Calculated properties

rutile MnF2 in P42/mnm by optB88-vdW → bulk modulus B 91 GPa [measured: bulk modulus 86 GPa]
chalcopyrite ZnSiP2 in I-42d by B3LYP → bulk modulus B 83 GPa [measured: bulk modulus 97.5 GPa (powder)]
Ca(OH)2 in No. 164 by r2SCAN+rVV10 → bulk modulus B 43 GPa [measured: bulk modulus 32.2 GPa (single crystal, Brillouin scattering)]
gahnite (ZnAl2O4) by rev-vdW-DF2 → bulk modulus B 196 GPa [measured: bulk modulus 201.7 GPa (gahnite, powder, isothermal, third-order Birch-Murnaghan, unusually high K' = 7.62)]
hexagonal Fe2P by GGA-PBEsol → bulk modulus B 237 GPa [measured: bulk modulus 165 GPa (powder)]
sillenite-type Bi12GeO20 by r2SCANh → bulk modulus B 64 GPa [measured: bulk modulus 63 GPa (powder, synchrotron X-ray diffraction under pressure)]
calcite CaCO3 in No. 167 by r2SCAN, Reuss's bound at 300 K → bulk modulus B 76 GPa [measured: bulk modulus 76.8 GPa (calcite, isotropic polycrystalline average)]
karrooite (MgTi2O5) by r2SCAN+D3 → bulk modulus B 181 GPa [measured: bulk modulus 167 GPa (single crystal, high-pressure single-crystal X-ray diffraction to 8 GPa)]